First-principles data

r2SCAN run on CsN16Sc16 in P-42m finished: formation enthalpy = -2.0 eV atom⁻¹
r2SCAN run on Ba3Ir6KO19 in R3 finished: maximum local magnetic moment = 0.38 Bohr magnetons, Js = 0.00 T, absolute DOS spin polarization at EF = 0.00 %, min(E_non-FM) − EFM = -9 meV per magnetic atom
PBE0 run on pyrite-type O2Si in Pa-3 (remark: without LO-TO splitting) finished: highest-frequency Γ mode without LO–TO splitting = 843 cm⁻¹ [experiment: O2Si (rutile (stishovite), P42/mnm): highest zone-centre phonon 967 cm⁻¹ (Raman scattering)]
r2SCAN run on O40Sn4TcTi15 in P-1 finished: atomic volume = 11 A^3/atom
r2SCAN run on H12KMg4Na3 in Im-3 finished: hydrogenic donor ionization energy ED = 34.88 meV, hydrogenic donor radius = 13.8 Å, static relative permittivity εr screening a point charge = 15.4
HSE06 run on Cu2HgSeSiTe3 in Cm finished: hole Fermi surface complexity factor (HSE06) = 1.1, minimum effective mass of holes over all directions at the HSE06 level = 0.16 m0, HSE06 hole effective mass along the heaviest direction = 0.94 m0, minimum same-k energy spacing between the topmost valence band and the next near the valence band maximum in HSE06 = 0.06 eV, assured hole Fermi surface complexity factor (HSE06) = 1.1, assured HSE06 hole DOS effective mass = 0.34 m0
r2SCAN+rVV10 run on BaAg2SiS4 in I222, (101) surface finished: specific surface energy = 0.6 J/m^2
HSE06 run on InS12Se6TaW8 in P63/mmc finished: computed E_gap = 1.9 eV